First-principles data

formula & space group & case & measured & functional & remark & top optical phonon [cm⁻¹] \\
\hline
AlGa$_7$ & P$\bar{6}$m2 & - & - & PET-MAD-S 1.6 (machine-learned potential) & without LO-TO splitting & 192 \\
YBS$_3$ & C2/m & +0.75% (001) biaxial strain & - & DFT (PBEsol) & without LO-TO splitting & 681 \\
NaLiO2 & P-6m2 & - & - & SevenNet-l3i5 (machine-learned potential) & without LO-TO splitting & 714 \\
Ga$_7$P$_3$As$_2$Sb$_2$ & R3m & - & - & DFT (PBEsol) & without LO-TO splitting & 359 \\
Zn$_3$CdS$_3$Se & R3m & - & - & DFT (PBEsol) & without LO-TO splitting & 335 \\
NOClF$_4$ & I4cm & at a pressure of 3 GPa & - & r²SCAN+D3(BJ) & without LO-TO splitting & 2295 \\
MgSnSe$_2$ & P6$_3$mc & - & - & rVV10 & without LO-TO splitting & 293 \\
CsKBe2Br6 & Cm & -1.5% biaxial strain in the (100) plane & - & DFT (r2SCAN) & without LO-TO splitting & 546 \\
MgNi2Zn3 & P6/mmm & on the lattice of MgPd2Zn3 & - & DFT (PBEsol) & without LO-TO splitting & 275 \\
MoHfS$_3$Te & P3m1 & +0.8% (0001) biaxial strain & - & r²SCAN+rVV10 & without LO-TO splitting & 387 \\
WMoSSe3 & Pmn21 & - & - & rVV10 & without LO-TO splitting & 378 \\
Rh$_5$W$_3$ & Amm2 & at a pressure of 1.5 GPa & - & DFT (PBEsol) & without LO-TO splitting & 251 \\
LaMnSbO6 & P312 & -3% biaxial strain in the (10-10) plane, other dimensions held & - & hybrid DFT (HSE06) & without LO-TO splitting & 751 \\
ZrSn2S2Se4 & P3m1 & +2.4% uniaxial strain along [0001], other dimensions held & - & HSE06+D3(BJ) & without LO-TO splitting & 339 \\
CdHgSTe & R3m & -1.2% biaxial strain in the (10-10) plane & - & DFT (PBEsol) & without LO-TO splitting & 283 \\
Al5P4As & I-4m2 & - & - & DFT (r2SCAN) & without LO-TO splitting & 479 \\
Mg$_3$CdO$_4$ & Cmmm & - & - & DFT (r2SCAN) & without LO-TO splitting & 594 \\
Ru$_2$Nb$_2$CN & Imm2 & - & - & DFT (PBEsol) & without LO-TO splitting & 680 \\
PbCaSe$_2$ & R$\bar{3}$m & - & - & PET-OMat-S (machine-learned potential) & without LO-TO splitting & 188 \\
Zn$_2$ScHf & Fm$\bar{3}$m & - & - & hybrid DFT (HSE06) & without LO-TO splitting & 226 \\
RbLiTeBr6 & P312 & on the lattice of RbLiTeCl6 & - & DFT (r2SCAN) & without LO-TO splitting & 311 \\
PtHfSSe$_3$ & P3m1 & +4.5% biaxial strain parallel to (0001), zero out-of-plane strain & - & r²SCAN+D3(BJ) & without LO-TO splitting & 278 \\
NiAs-type AlAs & P63/mmc & - & AlAs (zinc blende, F-43m): highest zone-centre phonon 363 cm⁻¹ (Raman) & AM05 & without LO-TO splitting & 394 \\
CdPb$_2$S$_3$ & Immm & - & - & DFT (r2SCAN) & without LO-TO splitting & 235 \\
Y3AlO & Pm-3m & - & - & PET-OMAD-S (machine-learned potential) & without LO-TO splitting & 445 \\
AlTe & R3m & at a pressure of 2 GPa & - & r²SCAN+D3(BJ) & without LO-TO splitting & 457 \\
Pt$_2$Na$_3$KH$_4$ & P$\bar{4}$m2 & - & - & DFT (PBEsol) & without LO-TO splitting & 2016 \\
PbBaTe$_2$ & R$\bar{3}$m & - & - & DFT (LDA) & without LO-TO splitting & 107 \\
Ti$_4$Sc$_2$C$_3$ & C2/m & - & - & hybrid DFT (HSE06) & without LO-TO splitting & 641 \\
CoLaP & I4$_1$md & +0.8% (001) biaxial strain & - & PET-OMat-S (machine-learned potential) & without LO-TO splitting & 320 \\
Sc$_3$CuN$_2$S$_2$ & P$\bar{4}$m2 & - & - & DFT (PBEsol) & without LO-TO splitting & 541 \\
SnMn$_2$ & P4/nmm & - & - & DFT (r2SCAN) & doubtful; without LO-TO splitting & 219 \\